DFT results

formula	space group	case	theory	remark	result	measured
silicon(IV) oxide	I4_1/amd	-	RPA@r²SCAN	-	energy relative to the Pa-3 structure -307.1 meV/atom	-
Mn4Pd3Ni	I4/mmm	-	rVV10	without LO-TO splitting	highest zone-center phonon frequency 234 cm-1	-
AgGaTe2	I-42d	+1% biaxial strain in the (001) plane	r2SCAN meta-GGA	-	hole mass (harmonic mean over directions) 0.166 m_e; energy relative to the unstrained cell 0.843 meV/atom; mean in-plane stress, positive in tension 0.459 GPa	-
GaSCl	Amm2	ε_biax = +0.75% in the (001) plane	HSE06+D3	-	volume 28.5 Å³/atom	-
xenon	Fmmm	-	DFT-LDA	-	volume 54.4 Å³/atom	-
FePt3Ni12	P4/mmm	-	EAM (force field)	-	elastic constant C44 109.8 GPa; Poisson's ratio (Hill average) 0.341; longitudinal speed of sound in a polycrystal 4.859 km/s; transverse speed of sound in a polycrystal 2.388 km/s; elastic Debye temperature 355.6 K	-
copper zinc titanium telluride (Cu2ZnTiTe4)	Aem2	-	r2SCAN meta-GGA	-	net magnetic moment 0.02 μB/atom	-
titanium vanadium silicide (TiVSi)	P4/nmm	-	RPA@r²SCAN	-	formation energy -0.63 eV/atom	-
copper mercury tin selenide (Cu2HgSnSe4)	Pmm2	-	MACE-MPA-0 (machine-learned potential)	-	volume 25.7 Å³/atom	Cu2HgSnSe4 (I-42m): volume = 24.25 Å³/atom (diffraction)
Zn4S2SeTe	Ama2	-	DFT (PBEsol)	doubtful: it relaxed to a cell whose proportions differ from the given one's by over 8%	formation energy -0.62 eV/atom	-
rhodium gallium germanide (Rh3GaGe2)	P6/mmm	-	r2SCAN meta-GGA	-	density of states within about 0.2 eV of the Fermi level 0.380 states/eV per atom	-
silver hydrogen difluoride	P6_3/mmc	ε_biax = +2.4% in the (0001) plane	HISS	-	mean electron effective mass 0.61 m_e	-
calcium silver germanide (Ca4Ag3Ge)	R-3m	at 4.5 GPa	r2SCAN meta-GGA	-	density of states within about 0.2 eV of the Fermi level 0.400 states/eV per atom	-
Sc6GaSi	P-6m2	-	TM	-	density of states within about 0.2 eV of the Fermi level 1.553 states/eV per atom	-
C5H5NO3	Pnma	at 1 GPa	SevenNet-0+D3(BJ) (machine-learned potential)	-	volume 9.0 Å³/atom	C5H5NO3 (Pnma) at ambient pressure: volume = 10.29 Å³/atom (293 K, diffraction)
intermetallic W8Co	I4/mmm	at the lattice parameters of V8Co	r2SCAN meta-GGA	-	calculated band gap 0.00 eV	-
Ga2Te2ClBr	Cm	-	DFT-LDA	-	calculated band gap 1.22 eV	-
Bi12HfO20	I23	+2.4% biaxial strain in the (001) plane	r2SCAN meta-GGA	-	volume 17.0 Å³/atom	-
intermetallic Sc3IrZn2	I4/mmm	I4/mmm configuration, 56% heteroatomic pairs	PET-OMat-S (machine-learned potential)	-	energy relative to the P4/mmm order -15.66 meV/atom	-
In6AlPSb6	Imm2	-	SevenNet-0 (machine-learned potential)	-	lowest optical phonon at the zone centre (negative if imaginary) 26.41 cm⁻¹	-
C14H10N4Se4	P-1	at 1 GPa	r²SCAN+D3(BJ)	-	density of states within about 0.4 eV of the Fermi level 0.120 states/eV per atom	-
niobium antimonide (Nb3Sb2)	R-3m	-	r2SCAN meta-GGA	-	lattice constant a 5.850 Å; lattice constant c 21.67 Å; density 8.104 g/cm³; mean distance to the nearest neighbour 2.874 Å; shortest distance from Sb to its first shell of neighbours 2.878 Å; longest distance from Sb to its first shell of neighbours 3.001 Å	-
tin scandium telluride (Sn2Sc2Te5)	P-3m1	-	r²SCAN+rVV10	-	formation energy -0.86 eV/atom	-
Cu7Ag	P-6m2	-1.5% biaxial strain in the (10-10) plane	DFT (PBEsol)	-	volume 11.9 Å³/atom	-